Computed values

ordered Si0.5Ge0.5 (P-3m1) by HSE06 → calculated smallest direct gap 0.903 eV
ordered Mg0.5Hg0.5Se0.5Te0.5 (Pmm2) by PBE → calculated smallest direct gap 0.375 eV
MgCd2Zn2O5 (C2/m) by LDA (remark: doubtful: the gap is so narrow that the bands may be crossed or inverted) → calculated smallest direct gap 1.273 eV
lead metastannate (I4/m) by GLLB-SC → calculated smallest direct gap 3.193 eV [lab value: PbSnO3 (Fd-3m): band gap 2.8 eV (powder, UV-vis diffuse reflectance)]
indium monoselenide (I4/mcm), keeping the InTe lattice by HSE06 → calculated smallest direct gap 0.686 eV [lab value: unstrained InSe (rhombohedral, R3m): smallest direct gap 1.35 eV]
ordered InGa0.5Al0.5O3 (P-6m2) by HSE06 → calculated smallest direct gap 3.880 eV
ordered ZrGe0.5Si0.5O4 (I-4), -3% (001) biaxial strain, out-of-plane dimension fixed by HSE06@PBE → calculated smallest direct gap 6.808 eV
PbSnCs2Cl6 (P4/mmm), +1% equibiaxial strain in (001) by r²SCAN → calculated smallest direct gap 1.442 eV
Sb3AsSe3 (R3m), uniaxial strain ∥ [1-100]: +1.2% by r²SCAN+rVV10 → calculated smallest direct gap 1.752 eV
ordered MoSe0.25Te1.75 (Pm) by optB88-vdW → calculated smallest direct gap 0.777 eV
Li2Nb4O11 (C2/m), at 12 GPa by HSE06 → calculated smallest direct gap 3.991 eV
AlBa2SbO6 (P4/mmm) by r²SCAN → calculated smallest direct gap 1.511 eV
ordered Hf0.5Zr0.5O2 (P-4m2) by GW (G₀W₀@PBE) → calculated smallest direct gap 5.925 eV
NbAgS3 (R3c), uniaxial strain ∥ [1-100]: +2.4% by PBEsol → calculated smallest direct gap 0.471 eV
cubic barium zirconate, -1% equibiaxial strain in (111) by PBE → calculated smallest direct gap 3.342 eV [lab value: unstrained BaZrO3 (cubic perovskite, Pm-3m): smallest direct gap 4.86 eV (UV-visible transmittance)]
ordered Zr0.5Ti0.5O2 (I-4m2), +2% (001) biaxial strain, out-of-plane dimension fixed by PBE → calculated smallest direct gap 2.315 eV [lab value: unstrained Zr0.5Ti0.5O2 (alloy, Pbcn): band gap 3.65 eV (diffuse reflectance at room temperature)]
SnSi6C7 (R3m), -1.5% uniaxial strain along [1-100] by PBEsol → calculated smallest direct gap 2.256 eV
GaAlO3 (R3m) by GW (G₀W₀@PBE) → calculated smallest direct gap 3.872 eV [lab value: GaAlO3 (alloy, R-3c): band gap 6.45 eV (film, XPS energy-loss onset)]
ordered W0.25Mo0.75Se2 (P-6m2), uniaxial strain ∥ [1-100]: +0.5% by HSE06@PBE → calculated smallest direct gap 1.965 eV
Ge2SiN4 (R3m), +4.5% (11-20) biaxial strain, out-of-plane dimension fixed by optB88-vdW → calculated smallest direct gap 1.384 eV
cassiterite (tin dioxide) by HSE06@PBE → calculated smallest direct gap 2.790 eV [lab value: band gap 3.5 eV (approximate)]
Ti2PbSiO6 (P4/mmm) by PBEsol → calculated smallest direct gap 1.576 eV
ordered Mg0.5Zn0.5O (P3m1), +2% equibiaxial strain in (0001) by PBE → calculated smallest direct gap 1.695 eV [lab value: Mg0.5Zn0.5O (alloy, P63mc): band gap 4.5 eV (film)]
NbScCa2O6 (P4/mmm), at a pressure of 4.5 GPa by GW (G₀W₀@PBE) → calculated smallest direct gap 2.880 eV